Calculated properties

[DFT (PBEsol)] yttrium palladium silicide (YPd2Si2) (I4/mmm), lattice fixed to that of YNi2Si2: theoretical band gap = 0.0 eV [experiment: unstrained YPd2Si2 (I4/mmm): band gap 0 eV (a metal, no gap)]
[r2SCAN meta-GGA] layered lithium niobite, under biaxial strain of +3% in the (0001) plane, other dimensions fixed: theoretical band gap = 1.6 eV
[HSE06 hybrid DFT] copper tungsten sulfide (Cu2WS4), isolated sheet: theoretical band gap = 2.6 eV
[DFT-LDA] Cr-Fe-Bi compound CrFeBi2 (P-3m1), lattice fixed to that of CrFeSb2: theoretical band gap = 0.0 eV
[DFT (PBEsol)] Ta3WSi4C8 (I-4m2): theoretical band gap = 0.0 eV
[HSE06 hybrid DFT] GeScSbTe4 (I-4m2), [001] axis strained uniaxially by +1.5%: theoretical band gap = 0.0 eV
[revPBE+D3(BJ)] GaIn3Se2S2 (P3m1): theoretical band gap = 0.8 eV
[DFT (PBEsol)] cubic strontium fluoride (Fm-3m): theoretical band gap = 6.9 eV
[LAK] lanthanum tantalate (LaTaO4) (P-4m2), lattice fixed to that of LuTaO4: theoretical band gap = 2.2 eV
[r2SCAN meta-GGA] silicon dicarbide (SiC2) (P-3m1), under biaxial strain of +1% in the (0001) plane, other dimensions fixed: theoretical band gap = 0.7 eV
[r2SCAN meta-GGA] potassium lanthanum zirconium oxide (KLaZr2O6) (Pmm2): theoretical band gap = 3.8 eV
[r2SCAN meta-GGA] tantalum vanadium oxide (TaVO5) (I4mm): theoretical band gap = 0.4 eV
[DFT (PBE)] scandium iron germanide (ScFeGe) (P-62m), [0001] axis strained uniaxially by -0.8%: theoretical band gap = 0.0 eV
[r2SCAN+rVV10] Hf-Zr-Ga compound HfZr2Ga (Fm-3m): theoretical band gap = 0.0 eV
[r2SCAN meta-GGA] rhodium cobalt arsenide (RhCoAs) (Pnma): theoretical band gap = 0.0 eV
[HSE06@PBE] MgZnO2 (P3m1): theoretical band gap = 4.1 eV [experiment: MgZnO2 (alloy, P63mc): band gap 4.5 eV (film)]
[HSE06@PBE] indium(III) phosphide (InP): theoretical band gap = 1.1 eV [experiment: band gap 1.35 eV (sphalerite, at Γ)]
[DFT (PBEsol)] Ge6O (P-31m), pressurized to 20 GPa: theoretical band gap = 0.0 eV
[DFT (PBE)] WMo3O12 (Pm), -1.5% biaxial strain in the (001) plane: theoretical band gap = 1.0 eV
[HSE06@PBE] GeSiO4 (I41md), [110] axis strained uniaxially by -0.5%: theoretical band gap = 5.0 eV
[HSEsol] GeSnS2Se2, isolated sheet, uniaxially strained by -1.2% along a shortest lattice vector: theoretical band gap = 1.0 eV
[PBE+D3(BJ)] AlBNP (R3m): theoretical band gap = 0.8 eV
[DFT (PBEsol)] strontium aluminum tin oxide (SrAl2SnO6) (R32), lattice fixed to that of BaAl2SnO6: theoretical band gap = 0.6 eV
[DFT-LDA] molybdenum nickel selenide (Mo6NiSe8) (R-3): theoretical band gap = 0.0 eV